Calculated properties

Compound, Symmetry, System, Functional, Volume [Å3/atom], observed
arsenopyrite-type FeSbS, -, -, PBEsol, 16, volume = 16.59 Å³/atom (diffraction)
Zr2GeSiO8, C2, -, PBEsol, 24, -
orthorhombic TiNbO4, Cmmm, -, PBEsol, 11, -
monoclinic CuScSi2O6, C2/c, -, MACE-MPA-0 (machine-learned potential), 15, -
tetragonal Pb2CuWO6, I4/m, +1% uniaxial strain parallel to [001], PET-OMat-S (machine-learned potential), 13, -
CaF2-type nickel disilicide, -, -, GFN1-xTB (tight binding), 15, volume = 13.17 Å³/atom (diffraction)
Ga5ScN6, R3, -, MACE-MPA-0+D3(BJ) (machine-learned potential), 12, -
trigonal AuCuSnIn, P3m1, -, PET-MAD-S 1.6 (machine-learned potential), 20, -
cubic Ba2BiTaO6, Fm-3m, -, PBEsol, 16, -
monoclinic In4Al4NP7, Cm, -, PBE, 22, -
ilmenite-type manganese metastannate, -, 12 GPa, rigid-ion Morse (force field), 11, MnSnO3 (R-3) at ambient pressure: volume = 12.02 Å³/atom (diffraction)
tetragonal Ba2TiSnO6, P4/mmm, under biaxial strain of +2.4% in the (001) plane, PET-MAD-S 1.6 (machine-learned potential), 14, -